{"formula": "orthorhombic palladium monogermanide", "xc": "B3LYP", "unit-cell parameter a [angstrom]": 5.897, "cell parameter along the b axis [angstrom]": 3.649, "c-axis lattice parameter [angstrom]": 6.341, "experimental value": "a = 5.782, b = 3.481, c = 6.259 Å (diffraction, on the paper's own axes)"}
{"formula": "mullite-type Bi2Ga4O9", "xc": "r²SCAN", "unit-cell parameter a [angstrom]": 7.971, "cell parameter along the b axis [angstrom]": 8.329, "c-axis lattice parameter [angstrom]": 5.915, "experimental value": "a = 7.848, b = 8.23, c = 5.875 Å (293 K, diffraction, on the paper's own axes)"}
{"formula": "Br9Rb3Sb2", "sg": "P-3m1", "xc": "HSEsol", "unit-cell parameter a [angstrom]": 7.792, "c-axis lattice parameter [angstrom]": 9.577, "experimental value": "a = 7.939, c = 9.718 Å (diffraction)"}
{"formula": "kagome iron monogermanide", "xc": "GGA-PBE", "unit-cell parameter a [angstrom]": 4.958, "c-axis lattice parameter [angstrom]": 4.070, "experimental value": "a = 4.997 Å (hexagonal)"}
{"formula": "pyrope (Al2Mg3O12Si3)", "xc": "r²SCANh", "unit-cell parameter a [angstrom]": 11.420, "experimental value": "a = 11.459 Å (pyrope, synthetic end member)"}
{"formula": "K2ReH9", "sg": "P-62m", "xc": "RPBE", "unit-cell parameter a [angstrom]": 9.846, "c-axis lattice parameter [angstrom]": 5.794, "experimental value": "a = 9.585, c = 5.532 Å (powder, synchrotron X-ray diffraction)"}
{"formula": "monoclinic copper monoxide", "xc": "revTPSS", "unit-cell parameter a [angstrom]": 4.402, "cell parameter along the b axis [angstrom]": 3.772, "c-axis lattice parameter [angstrom]": 5.135, "angle between the a and c axes [°]": 97.94, "experimental value": "a = 4.684, b = 3.423, c = 5.129 Å (monoclinic tenorite, 300 K, X-ray diffraction, on the paper's own axes)"}
{"formula": "C15 TaV2", "sg": "Fd-3m", "xc": "rVV10", "unit-cell parameter a [angstrom]": 7.162, "experimental value": "a = 7.16 Å (diffraction)"}